Simulation summary

Calculations on PdPb4 [Ccce] (+1% uniaxial strain along [010]) with EAM (force field) yield an E_strain of 0.077 meV per atom and a longitudinal stress in uniaxial tension (+) or compression (−) of 0.093 GPa.
With r²SCAN+rVV10, we obtain for WMoSSe3 [Cm] (shear strain of +3.6% between the [010] and [100] directions) (remark: doubtful: the k-points may have missed a band edge, or a crossing of bands) a calculated smallest valence-to-conduction band gap at the same k-point of 1.411 eV.
Calculations on Cr3Co3Ir2 [P-6m2] ((0001) in-plane biaxial strain of -0.8%) with DFT-LDA yield a calculated band gap E_g of 0.00 eV.
Calculations on Mo6SbSe8 [R-3] with GFN1-xTB (tight binding) yield an elastic tensor component C33 of 166.9 GPa, an elastic tensor component C44 of 25.44 GPa, a polycrystalline Poisson's ratio ν (Hill average) of 0.287, a polycrystalline longitudinal sound velocity of 3.746 km/s, a v_t (polycrystal) of 2.047 km/s and a Debye temperature from elastic constants of 246.0 K.
Calculations on AlB3N2P2 [P3m1] with rev-vdW-DF2 yield an a-axis length of 3.057 Å, a c-axis length of 13.68 Å, a mass per unit volume of 2.241 g/cm^3 and an average nearest-neighbor distance of 1.765 Å.
Calculations on Sr6N2PSb [P4/mmm] (in the Ca6N2PSb lattice) with PET-OMat-S (machine-learned potential) yield a minimum optical phonon frequency ω_min at the Γ point (imaginary modes negative) of 37.23 cm-1.
With r²SCAN+rVV10, we obtain for alpha′-NaV2O5 (starting structure Pmn2_1) a maximum atom-resolved spin moment of 0.579 μ_B.
With DFT (PBEsol), we obtain for InAlN2 [P3m1] (uniaxial strain ∥ [0001]: +1.5%) a cell volume per atom of 13.0 Å3/atom.
With PBE+D3(BJ), we obtain for tetragonal BiOCl [P4/nmm] (at 2 GPa) a minimum optical phonon frequency ω_min at the Γ point (imaginary modes negative) of 72.41 cm-1.
With Stillinger-Weber (force field), we obtain for HgCd7S6Te2 [P3m1] a shear modulus (VRH average) of 30.97 GPa, a Hill-averaged Young's modulus of 78.63 GPa, an elastic tensor component C11 of 98.84 GPa, an elastic tensor component C12 of 37.04 GPa, an elastic tensor component C13 of 33.59 GPa and an elastic tensor component C33 of 105.6 GPa.
Calculations on TaNb2P3 [Cmmm] with DFT (PBEsol) yield a mass per unit volume of 8.014 g/cm^3, an average nearest-neighbor distance of 2.434 Å, an a-axis length of 4.786 Å, a length of lattice vector b of 16.63 Å and a c-axis length of 4.786 Å.
Calculations on Mn6AlGaC2 [Fm-3m] (uniaxial strain ∥ [111]: +1.6%) with DFT (PBE) yield a magnetization M of 0.79 μB per atom.
Calculations on HfZr3O8 [P-4m2] (+2% uniaxial strain along [110]) with DFT (PBEsol) yield a mean strain normal to the load axis of -0.367 %.
With DFT (PBE), we obtain for TaNbN [P3m1] (in the TaNbC lattice) an average nearest-neighbor distance of 2.192 Å and an average distance from the N site to its 6 nearest neighbors of 2.195 Å.
Calculations on Ti5CN4 [R-3m] with PET-MAD-S 1.6 (machine-learned potential) yield an E_form of -1.82 eV atom⁻¹.
Calculations on YScAlN3 [P3m1] with PET-MAD-S 1.6 (machine-learned potential) yield an E_form of -1.74 eV atom⁻¹.
With PW91, we obtain for AuCu2AsTe4 [P-42m] an E_form of 0.15 eV atom⁻¹.
Calculations on Zr2Al3C4 [P63/mmc] with revPBE yield a density of states N(E) averaged over approximately E_F ± 0.4 eV of 0.112 states/eV per atom.
With DFT (PBEsol), we obtain for ZrTi2N3 [I4/mmm] (+2% biaxial strain in the (001) plane) a density of states N(E) averaged over approximately E_F ± 0.2 eV of 0.398 states/eV per atom, an E_strain of 15.93 meV per atom and an avg. in-plane stress (+ = tension) of 11.88 GPa.
With r2SCAN meta-GGA, we obtain for rutile germanium dioxide [P42/mnm] (pressurized to 6 GPa) a directionally averaged hole effective mass (harmonic mean) of 1.270 m₀.
Calculations on SrCaPbTiO6 [I-4] (-2.25% biaxial strain in the (001) plane) with DFT (PBEsol) yield an a-axis length of 5.464 Å, a c-axis length of 8.299 Å, a mass per unit volume of 6.418 g/cm^3, an average nearest-neighbor distance of 2.064 Å, a shortest bond length from Ti to its first coordination sphere of 1.920 Å and a maximum first-shell bond length around titanium of 1.979 Å.
Calculations on rock-salt yttrium monosulfide with DFT (PBEsol) yield a mass per unit volume of 4.938 g/cm^3, an average nearest-neighbor distance of 2.730 Å, an a-axis length of 5.459 Å and an average distance from the Y site to its 6 nearest neighbors of 2.730 Å. When it is measured, the density is 4.95 g/cm³ (cubic, theoretical density) and a = 5.492 Å.
Calculations on PrHg2 [P6/mmm] with r2SCAN meta-GGA (remark: not the ground state) yield a cell volume per atom of 25.9 Å3/atom.
Calculations on Ba2ZrSnO6 [P4/mmm] with DFT (PBE) yield a minimum optical phonon frequency ω_min at the Γ point (imaginary modes negative) of 82.45 cm-1 and an average high-frequency dielectric constant of 4.696.